Computed values

* ordered Hf0.25Zr0.75O2 (#121), Y atom occupying a Zr lattice site (site 1 of 2), 1 in 6: HSEsol theoretical widest gap near the Fermi level 5.282 eV, theoretical gap between filled and empty levels 0.000 eV, net spin moment of the cell 0.988 μB, largest spin moment on one atom 0.127 μB
* rock-salt TiN (Fm-3m), (110) surface, 10.5 Å film: DFT (PBE) density of states within about 0.2 eV of the Fermi level 0.471 states/eV per atom
* ordered Ge0.4Si0.6 (#12), (100) facet, 11.4 Å film, hydrogen-capped: HSE06@PBE theoretical smallest direct gap 1.736 eV
* 1T-SnSe2 (#164): PBE+D3(BJ) lattice constant a 3.841 Å, lattice constant c 6.010 Å, density 5.981 g/cm³, mean distance to the nearest neighbour 2.731 Å, mean spacing of the layers 6.010 Å; vs observed: a = 3.811, c = 6.141 Å (diffraction), density 6.01 g/cm³ (trigonal)
* FeCu3 (#123), (110) facet, 5.4 Å film: DFT-LDA work function 4.50 eV
* TiTaCo2Si2 (#31), (100) facet, 7.3 Å film: DFT (PBEsol) surface energy 3.16 J/m2
* KYS2 (R-3m), (11-20) surface, 4.1 Å film: HSE06 hybrid DFT electron affinity 1.96 eV
* Ni8CO (#123), neutral B interstitial defect, 40-atom cell: r2SCAN meta-GGA (remark: doubtful) density of states within about 0.4 eV of the Fermi level 0.901 states/eV per atom, spin polarisation near the Fermi level -51.96 %
* GeSi5 (#6): DFT (PBEsol) formation energy 0.01 eV/atom
* HfTiSe4 (P-3m1), Sb substituting for Ti, 1 in 4: r2SCAN meta-GGA (remark: doubtful: it includes the strain energy of another functional's geometry) substitution energy 3.22 eV
* CsCl-type LiAg (Pm-3m): PBE+D3 (remark: doubtful) mean Fermi velocity 8.979 10⁵ m/s
* B1 PbS, (001) facet, 15.0 Å film: DFT (PBE) mean distance to the nearest neighbour 2.859 Å, distance between the film's outermost nuclei 11.81 Å, shortest distance between two atoms 2.814 Å
* TiTaNbMo3 (#35): PET-OMat-S (machine-learned potential) (remark: without LO-TO splitting) highest zone-center phonon frequency 222 cm-1
* ilmenite CdSnO3 (#148), (11-20) facet, 5.5 Å film: DFT (PBE) electron affinity 5.20 eV
* Mo3Se5S, sheet: AM05 (remark: doubtful: it includes the strain energy of another functional's geometry) formation energy -0.75 eV/atom
* trigonal Te (#154): PET-OMat-S (machine-learned potential) (remark: doubtful: it relaxed to a cell whose proportions differ from the given one's by over 8%) volume 35.2 Å³/atom; vs observed: volume 33.77 Å³/atom (diffraction)
* Lu (P63/mmc), (0001) surface, 10.7 Å film: DFT (PBE) theoretical band gap 0.00 eV; vs observed: bulk Lu (P63/mmc): band gap 0 eV (a metal, no gap)
* Sn2Ge2SSe3 (#6), neutral Se monovacancy (site 4 of 6), 32-atom cell: r²SCAN+rVV10 mean outward shift of the defect site's first shell of neighbours -0.382 Å, largest shift of a host atom 0.415 Å
* NiCu2Al (F-43m): DFT (PBEsol) lowest optical phonon at the zone centre (negative if imaginary) 174.5 cm⁻¹
* ordered Ga0.5Al0.5N (#8), neutral N monovacancy (site 5 of 6), 36-atom cell, from the pure elements: PET-OMat-S (machine-learned potential) formation energy 3.67 eV
* ZrOSe (#129): HSE06@PBE theoretical band gap 1.59 eV
* CdMnTe2 (#8), P atom occupying a Te lattice site (next to 1 Cd and 3 Mn), 1 in 16: DFT (PBEsol) substitution energy 0.89 eV
* Li2Sn5 (#127), (100) facet, 15.3 Å film: DFT (PBEsol) work function 3.79 eV
* PdCu3 (P4/mmm), neutral Pd vacancy, under -2% of biaxial strain in the (001) plane, 32-atom cell: DFT (PBEsol) mean outward shift of the defect site's first shell of neighbours -0.055 Å, largest shift of a host atom 0.087 Å
* ZrNCl, neutral Zr monovacancy in a sheet, 24-atom cell: revTPSS (remark: doubtful: the run may have ended in a false, metastable or unconverged electronic or spin state) electron affinity 6.44 eV
* ordered GaTe0.25Se0.75 (#156), Cl atom occupying a Se lattice site (site 2 of 3), 1 in 12: DFT (PBE) (remark: doubtful: it includes the strain energy of another functional's geometry) substitution energy 0.53 eV
* RhCu (#187): DFT-LDA (remark: doubtful) net magnetic moment 0.10 μB/atom
* CaN2 (#139), (100) facet, 3.5 Å film: DFT (PBEsol) work function 2.88 eV
* Co3Pd (Imm2), (100) surface, 6.4 Å film: r2SCAN meta-GGA net magnetic moment 1.53 μB/atom
* Li2TiF6 (#136), (001) facet, 13.6 Å film: r2SCAN meta-GGA ionization energy 8.80 eV
* ordered Si0.375Ge0.625 (#215): DFT (PBE) shear modulus (Hill average) 52.93 GPa, Young's modulus (Hill average) 127.2 GPa, energy of mixing from Si and Ge in the Fd-3m structure 26.67 meV/atom, Poisson's ratio (Hill average) 0.202, Vickers hardness (empirical estimate) 7.992 GPa, longitudinal speed of sound in a polycrystal 5.861 km/s
* Au3CuSn4 (#12): PET-OMAD-S (machine-learned potential) volume 21.4 Å³/atom